Computed values

Within GGA-PBEsol, the (110) facet of tin(II) selenide (SnSe) in I4/mmm (9.1 Å thick layer) is found to have an electron affinity χ of 4.15 eV. Experimentally, SnSe (orthorhombic (GeS-type, Pnma)) has an electron affinity of 4.03 eV ((100) face, photoemission plus optical absorption).

Within r²SCAN, In2CS in R-3m is found to have a unit-cell parameter a of 3.575 Å, a c-axis length of 18.33 Å, a crystallographic density Dx of 6.720 g/cc, a mean NN distance of 2.491 Å and an average distance between In and its 6 nearest neighbours of 2.579 Å.

Within r²SCAN+rVV10, Ru substituting for Hf in 1T-HfS2 in P-3m1 (1 in 9) is found to have a cell spin magnetic moment of 2 Bohr magnetons and a maximum atom-resolved spin moment of 1.306 Bohr magnetons.

Within GGA-PBEsol, Sc3Co2RhPt6 in C2/m is found to have a bulk modulus of 203 GPa.

The point defect Al_Zn (site 4 of 4) in ordered ZnS0.25Te0.75 in Cm (dopant: Al, 6.25%) was studied in HSE06, where its calculated largest gap near EF equals 1.592 eV and its calculated HOMO-LUMO energy gap ΔEHL equals 0.000 eV.

Within BLYP, a neutral Si interstitial in CaIrPtSi2 in P4/nmm (30-atom cell) is found to have an electronic DOS in a window of about ±0.4 eV centered on the Fermi energy of 0.321 states/eV per atom.

Within r²SCAN, Y3NiIn3Sn2(10-10) in P-62m (13.0 Å thick layer) is found to have a surface formation energy of 0.78 J/m^2.

Within vdW-DF-cx, CoAuIn(11-20) in P3m1 (6.7 Å thick layer) is found to have a magnetization M of 0.50 μB per atom.

Within SevenNet-l3i5 (machine-learned potential), Ta2Nb2Ru in I4/mmm (remark: without LO-TO splitting) is found to have a highest Γ-point phonon frequency of 190 1/cm.

tungsten digermanide (WGe2) in I4/mmm was studied in r²SCAN, where its electronic DOS in a window of about ±0.4 eV centered on the Fermi energy equals 0.224 states/eV per atom.

Within GGA-PBEsol, CaZrCu2 in P4/mmm is found to have an electronic DOS in a window of about ±0.4 eV centered on the Fermi energy of 0.798 states/eV per atom.

Within r²SCAN+SOC, the point defect Pb_Nb (5-fold site) in BaNb4O6 in P4/mmm (substituted fraction x = 1/16) is found to have a substitution energy of 5.38 eV.